| formula | symmetry | system | functional | calculated Eg [eV] | experiment |
|---|---|---|---|---|---|
| lithium rubidium sulfate (RbLiSO4) | F-43m | - | WC | 5.2 | - |
| ZrNiSn | P63mc | on the lattice of ZrPdSn | HSE06 hybrid DFT | 0.0 | unstrained ZrNiSn (half-Heusler, F-43m): band gap = 0.5 eV (single crystal, angle-resolved photoemission spectroscopy) |
| Pt2CdZnMg2O8 | Imm2 | - | DD-RSH-CAM | 4.0 | - |
| CuNiIn3 | P3m1 | - | DFT-LDA | 0.0 | - |
| GaAl3P2Bi2 | R3m | - | r2SCAN+SOC | 0.0 | - |
| SnCd4Se5 | I4/mmm | +2% axial strain in the [110] direction | HSE06 hybrid DFT | 0.0 | - |
| Na4Rb2KCsTe4 | I4mm | - | HSE06 hybrid DFT | 2.8 | - |
| LiNaNb2S6 | Pmm2 | - | HSE06 hybrid DFT | 1.0 | - |
| In3Ga5N8 | P3m1 | - | AM05 | 0.4 | - |
| VTa2N3 | P-62c | at the lattice parameters of Ta2NbN3 | WC | 0.0 | - |
| BTeF | Amm2 | - | HSE06+D3 | 2.1 | - |
| NbTaAs4 | P1 | - | HISS | 0.0 | - |
| RbSnP | R3m | - | HSE06 hybrid DFT | 1.4 | - |
| ScBaB2O6 | R-3 | - | PBEsol+SOC | 0.0 | - |
| Ga2In5P7 | I-4m2 | at the lattice parameters of In5Ga2As7 | HSE06 hybrid DFT | 0.9 | - |
| Ir3Ti | Pm-3m | at the lattice parameters of TiNi3 | HSE12s | 0.0 | - |